Simulation summary

When BiTiOsO6 (P21) is calculated with HSE06 hybrid DFT, the calculated band gap Eg is 2.04 eV.

When V5Si3 (Pnma) is calculated with r2SCAN meta-GGA (remark: the magnetic order is undecided), the largest atomic magnetic moment is 0.55 μB, the saturation magnetization is 0.10 T, the absolute value of the spin polarization at EF is 14 % and the magnetic energy difference ΔE = E_other − EFM (lowest-energy other order) is 4 meV per magnetic atom.

We ran HSE06 hybrid DFT on PdTi3O8 (P2/m) and found that its calculated smallest direct band-gap energy Eg,dir is 1.75 eV and its D_calc is 5.08 g/cc.

We ran r2SCAN+U on Ra2Ni2O5 (R32) and found that its D_calc is 6.15 g/cc.

When MnZr3N5 (C2/m) is calculated with r2SCAN meta-GGA, the V/N is 11.6 Å3/atom.

When Co2B6O9F3(NO3) (P3) is calculated with r2SCAN+U+rVV10, the bulk modulus K is 76 GPa.

When HfTi2O (Cmmm) is calculated with r2SCAN meta-GGA, the shear modulus of elasticity is 108 GPa and the Young modulus is 264 GPa.

We ran r2SCAN meta-GGA on LaSmSiO5 (C2/c) and found that its V/N is 14.0 Å3/atom.

When Mn3SiSe5 (P-1) is calculated with r2SCAN+rVV10, the D_calc is 5.03 g/cc, the energy above the lowest-energy combination of other phases is 27 meV atom⁻¹ and the cohesive energy is 3.95 eV atom⁻¹.

When Cu3(PO4)2 (P21/c) is calculated with r2SCAN meta-GGA, the bulk modulus K is 127 GPa.

When VCo4H5 (I4/m) is calculated with r2SCAN meta-GGA, the ΔEf is 0.04 eV atom⁻¹.

When Sr4Sb2O9 (P21/c) is calculated with r2SCAN meta-GGA, the bulk modulus K is 105 GPa.

We ran r2SCAN meta-GGA on NaCl-type LaO and found that its ΔEf is -3.06 eV atom⁻¹.

We ran r2SCAN+rVV10 on a (101)-oriented MgAgBi surface (Pnma) and found that its surface energy is 0.59 J/m^2.

When VN (P63/mmc) is calculated with r2SCAN meta-GGA, the ΔEf is -1.25 eV atom⁻¹. As measured, VN (Fm-3m) has a formation enthalpy of -217.9 kJ/mol (298 K, Kubaschewski thermochemical tables).

We ran r2SCAN+U on Na2GaMoO4 (R-3m) and found that its V/N is 10.9 Å3/atom.

When a (110)-oriented CuSe4S2Br2 surface (P-1) is calculated with r2SCAN+rVV10, the surface energy is 0.25 J/m^2.

We ran r2SCAN+U+rVV10 on Mn7SF12 (P1) and found that its shear modulus of elasticity is 18 GPa and its Young modulus is 47 GPa.

When BiB4N4 (P21/c) is calculated with vdW-DF3-opt2, the D_calc is 4.71 g/cc and the energy above the lowest-energy combination of other phases is 27 meV atom⁻¹.

When a (001)-oriented Na3BP2O8 surface (C2/c) is calculated with r2SCAN meta-GGA, the surface energy is 0.53 J/m^2.

We ran r2SCAN+rVV10 on a (211)-oriented ZrNbFe4Sn2 surface (P4/mmm) and found that its surface energy is 2.13 J/m^2.

When Sr2MgAlN3 (P-1) is calculated with r2SCAN meta-GGA, the ΔEf is -0.98 eV atom⁻¹.

When Sr2SnWO6 (P21/c) is calculated with r2SCAN meta-GGA, the D_calc is 6.52 g/cc, the energy above the lowest-energy combination of other phases is 170 meV atom⁻¹ and the cohesive energy is 5.69 eV atom⁻¹.

When wurtzite MgTe (P63mc) is calculated with r2SCAN+rVV10, the shear modulus of elasticity is 13 GPa and the Young modulus is 34 GPa.

When P3N5 (Pna21) is calculated with r2SCAN meta-GGA, the ΔEf is -0.40 eV atom⁻¹. In the lab, P3N5 (phase not stated) shows a formation enthalpy of -0.387 eV/atom (298 K).

We ran r2SCAN meta-GGA on Cu2HfO3 (C2) and found that its V/N is 12.0 Å3/atom.

We ran r2SCAN+rVV10 on a (010)-oriented Tl3In2O5(OH)5 surface (Pmn21) and found that its E_vac − E_VBM is 5.75 eV.

We ran r2SCAN meta-GGA on Ag2SeO2 (R-3m) and found that its D_calc is 5.86 g/cc, its energy above the lowest-energy combination of other phases is 34 meV atom⁻¹ and its cohesive energy is 3.23 eV atom⁻¹.

When BaNi2C2 (Cmmm) is calculated with r2SCAN meta-GGA, the D_calc is 5.41 g/cc, the cohesive energy is 5.33 eV atom⁻¹ and the DOS at EF is 0.204 per eV per atom.

We ran r2SCAN+rVV10 on TiCu4As2P2 (P3m1) and found that its V/N is 15.3 Å3/atom.

We ran r2SCAN meta-GGA on Y2Sc3Ni3 (Pccn) and found that its ΔEf is -0.30 eV atom⁻¹.

We ran r2SCANh on Na2SnOsO6 (P21/c) and found that its total magnetic moment per atom is 0.20 μB/atom.